Computed values

According to DFT-r2SCAN, Te-site S (S_Te) (site 2 of 2) in Pd₁₃Te₃ in Fd-3m (on 1 of 6 sublattice sites) has a length of lattice vector a of 12.72 angstrom, an average bond length at the dopant site (8 nearest neighbors) of 2.574 angstrom and a ΔV/V (per-atom volumes) of -1.457 %.
According to DFT-r2SCAN, MgPd₂Ga in P4/mmm has a length of lattice vector a of 4.322 angstrom and a cell parameter along the c axis of 3.192 angstrom.
According to DFT-r2SCAN, Bi-site Te (Te_Bi) (site 3 of 3) in Y₄SbBi₃ in P2/c (with 8.33% tellurium) has a length of lattice vector a of 7.696 angstrom, a b lattice parameter of 8.893 angstrom, a cell parameter along the c axis of 7.695 angstrom, an average bond length at the dopant site (6 nearest neighbors) of 3.174 angstrom and a ΔV/V (per-atom volumes) of -0.423 %.
At the DFT-r2SCAN level, Sb substituting for Ge in Li2SnGeS4 in Cm (1 in 4) (remark: doubtful) shows a length of lattice vector a of 8.450 angstrom.
At the DFT-r2SCAN level, Ni₉Sn₂Sb in I4/mmm shows a length of lattice vector a of 3.751 angstrom and a cell parameter along the c axis of 21.42 angstrom.
According to DFT-r2SCAN, Sb substituting for Ge in Ni2Ge in P63/mmc (1 in 12) has a length of lattice vector a of 4.003 angstrom, a cell parameter along the c axis of 5.058 angstrom, an average bond length at the dopant site (11 nearest neighbors) of 2.578 angstrom and a ΔV/V (per-atom volumes) of 1.643 %.
In the lab, EuAu2Ge2 (I4/mmm) shows a = 4.473, c = 10.34 Å (single crystal, single-crystal X-ray diffraction). According to DFT-PBEsol, EuAu₂Ge₂ in I4/mmm has a length of lattice vector a of 4.419 angstrom and a cell parameter along the c axis of 10.34 angstrom.
According to DFT-r2SCAN, ScAu₂AgGa₂ in P-3m1 has a length of lattice vector a of 4.450 angstrom and a cell parameter along the c axis of 6.185 angstrom.
According to DFT-PBEsol, Hf₂Co₂Pt₂ZnAl in P-4m2 has a length of lattice vector a of 4.381 angstrom and a cell parameter along the c axis of 6.178 angstrom.
At the DFT-r2SCAN level, Pd₃Sb₂S₂ in I2₁3 shows a length of lattice vector a of 8.244 angstrom.
According to DFT-r2SCAN, Te-site I (I_Te) (next to 4 Cd) in MgCd₃Te₄ in Pmm2 (with 25% iodine) has a length of lattice vector a of 4.697 angstrom, a b lattice parameter of 9.466 angstrom, a cell parameter along the c axis of 6.726 angstrom, an average bond length at the dopant site (4 nearest neighbors) of 3.102 angstrom and a ΔV/V (per-atom volumes) of 7.180 %.
According to DFT-r2SCAN, La-site Y (Y_La) in LaPd₂Sb₂ in Cmme (on 1 of 6 sublattice sites) has a length of lattice vector a of 6.597 angstrom, a b lattice parameter of 6.613 angstrom, a cell parameter along the c axis of 10.47 angstrom, an average bond length at the dopant site (18 nearest neighbors) of 3.560 angstrom and a ΔV/V (per-atom volumes) of -0.561 %.
At the DFT-r2SCAN level, WCo₈ in I4/mmm shows a length of lattice vector a of 7.554 angstrom and a cell parameter along the c axis of 3.559 angstrom.
At the DFT-r2SCAN level, Ag2In6Sn in Cm shows a length of lattice vector a of 16.51 angstrom, a b lattice parameter of 3.191 angstrom and a cell parameter along the c axis of 9.258 angstrom.
At the DFT-r2SCAN level, Ag5Cu4 in R3 shows a length of lattice vector a of 4.817 angstrom and a cell parameter along the c axis of 19.94 angstrom.
According to DFT-r2SCAN, Os-site Ru (Ru_Os) in α-osmium tetraphosphide (on 1 of 6 sublattice sites) has a length of lattice vector a of 4.707 angstrom, a b lattice parameter of 4.694 angstrom, a cell parameter along the c axis of 7.123 angstrom, an average bond length at the dopant site (6 nearest neighbors) of 2.395 angstrom and a ΔV/V (per-atom volumes) of -0.021 %.
At the DFT-r2SCAN level, MoRuAl in I4mm shows a length of lattice vector a of 2.949 angstrom, a cell parameter along the c axis of 9.779 angstrom, a crystal density of 8.746 g/cm³, an average distance from each atom to its closest neighbor of 2.599 angstrom and a separation of the closest pair of atoms of 2.580 angstrom.
According to DFT-r2SCAN, BeZn4Te5 in R3m has a length of lattice vector a of 4.263 angstrom and a cell parameter along the c axis of 52.24 angstrom.
According to DFT-HSE06, Cd₄SSe₂Te in Amm2 has a length of lattice vector a of 4.372 angstrom, a b lattice parameter of 8.757 angstrom, a cell parameter along the c axis of 12.37 angstrom, a crystal density of 5.380 g/cm³, an average distance from each atom to its closest neighbor of 2.629 angstrom and a mean Cd–neighbor distance (4 nearest neighbors) of 2.682 angstrom.
According to DFT-PBEsol, Co-site Cu (Cu_Co) in CsCoCl₃ (cesium cobalt trichloride) in P6₃/mmc (with 16.7% copper) has a length of lattice vector a of 7.130 angstrom, a cell parameter along the c axis of 5.791 angstrom, an average bond length at the dopant site (6 nearest neighbors) of 2.431 angstrom and a ΔV/V (per-atom volumes) of 0.223 %.
According to DFT-r2SCAN, LaGa₂Si₂ in P-3m1 has a length of lattice vector a of 4.306 angstrom, a cell parameter along the c axis of 6.799 angstrom, a crystal density of 5.088 g/cm³, an average distance from each atom to its closest neighbor of 2.629 angstrom and a mean Si–neighbor distance (4 nearest neighbors) of 2.521 angstrom.
Experimentally, SnS2 (P-3m1) has a = 3.64, c = 5.87 Å (trigonal). According to r2SCAN+D3(BJ), berndtite (tin(IV) sulfide) in P-3m1 has a length of lattice vector a of 3.658 angstrom and a cell parameter along the c axis of 5.945 angstrom.
At the DFT-PBEsol level, a substitutional Mn atom (Mn_Ag) in hcp elemental silver (on 1 of 36 sublattice sites) shows a length of lattice vector a of 2.861 angstrom, a cell parameter along the c axis of 4.703 angstrom, an average bond length at the dopant site (12 nearest neighbors) of 2.848 angstrom and a ΔV/V (per-atom volumes) of -0.308 %.
At the DFT-r2SCAN level, O-site Br (Br_O) (4-fold site) in Sr₂SnO₄ (strontium orthostannate) in Cmce (on 1 of 16 sublattice sites) shows a length of lattice vector a of 6.072 angstrom, a b lattice parameter of 12.28 angstrom, a cell parameter along the c axis of 6.115 angstrom, an average bond length at the dopant site (2 nearest neighbors) of 2.737 angstrom and a ΔV/V (per-atom volumes) of 9.534 %.
At the DFT-r2SCAN level, RaMnTeO₆ in P312 shows a length of lattice vector a of 5.123 angstrom and a cell parameter along the c axis of 6.006 angstrom.
At the DFT-HSE06 level, CdGaSbTe in R3m shows a length of lattice vector a of 4.449 angstrom, a cell parameter along the c axis of 22.33 angstrom, a crystal density of 5.616 g/cm³, an average distance from each atom to its closest neighbor of 2.710 angstrom and a separation of the closest pair of atoms of 2.675 angstrom.
At the DFT-r2SCAN level, Cu-site Pt (Pt_Cu) in CuPS₃ in P4₂/mnm (with 12.5% platinum) shows a length of lattice vector a of 5.329 angstrom, a cell parameter along the c axis of 14.93 angstrom, an average bond length at the dopant site (4 nearest neighbors) of 2.359 angstrom and a ΔV/V (per-atom volumes) of 0.587 %.
According to DFT-r2SCAN, O-site C (C_O) in magnetite (ferroferric oxide) (on 1 of 16 sublattice sites) has a length of lattice vector a of 8.410 angstrom, an average bond length at the dopant site (4 nearest neighbors) of 1.927 angstrom and a ΔV/V (per-atom volumes) of -1.460 %.
At the DFT-r2SCAN level, Sc substituting for La in orthorhombic LaTiO3 in Pnma (1 in 8) shows a length of lattice vector a of 5.556 angstrom, a b lattice parameter of 7.891 angstrom, a cell parameter along the c axis of 5.524 angstrom, an average bond length at the dopant site (8 nearest neighbors) of 2.509 angstrom and a ΔV/V (per-atom volumes) of -1.422 %.
According to DFT-PBEsol, Br-site I (I_Br) (site 1 of 3) in CsInBr₃ in P-1 (on 1 of 18 sublattice sites) has a length of lattice vector a of 6.109 angstrom, a b lattice parameter of 7.992 angstrom, a cell parameter along the c axis of 9.296 angstrom, a mean distance between the dopant and the closest atom of 2.770 angstrom and a ΔV/V (per-atom volumes) of 1.263 %.
According to DFT-r2SCAN, Al₂O₃ (aluminum oxide) in P2₁/c has a length of lattice vector a of 3.157 angstrom, a b lattice parameter of 12.04 angstrom, a cell parameter along the c axis of 5.207 angstrom and an angle β between the conventional lattice vectors a and c of 105.5 deg.
According to DFT-r2SCAN, Al-site Ge (Ge_Al) in PtPdAgAl in P4mm (on 1 of 8 sublattice sites) has a length of lattice vector a of 2.901 angstrom, a cell parameter along the c axis of 7.217 angstrom, an average bond length at the dopant site (12 nearest neighbors) of 2.691 angstrom and a ΔV/V (per-atom volumes) of 0.382 %.